Calculated properties

When Ba2ZnSi [Amm2] is calculated with SevenNet-0 (machine-learned potential), the volume is 34.5 Å³ per atom.
We ran vdW-DF-C09 on lithium oxide [P42/mnm, no. 136] (-0.75% [100] uniaxial strain) and found that its volume is 9.8 Å³ per atom. When unstrained Li2O (Fm-3m) is measured, the volume is 8.18 Å³/atom (diffraction).
When MoCuAl [I4mm, no. 107] is calculated with MS1, the volume is 13.8 Å³ per atom.
We ran MACE-MPA-0 (machine-learned potential) on Cu3S2 [R32, no. 155] and found that its volume is 15.6 Å³ per atom.
When Hg2Mn2S3Te [Pm] is calculated with HSE06, the volume is 26.3 Å³ per atom.
When calcium tungstate [I41/a, no. 88] (+1.5% [001] uniaxial strain) is calculated with OFR2, the volume is 12.9 Å³ per atom. Experimentally, unstrained CaWO4 (I41/a) has a volume of 13.02 Å³/atom (298 K, diffraction).
When GaAl2N2P [P3m1, no. 156] (-1.5% [11-20] uniaxial strain) is calculated with LDA, the volume is 13.2 Å³ per atom.
We ran HSE06 on RhIrCu4 [P4/mmm] and found that its volume is 12.7 Å³ per atom.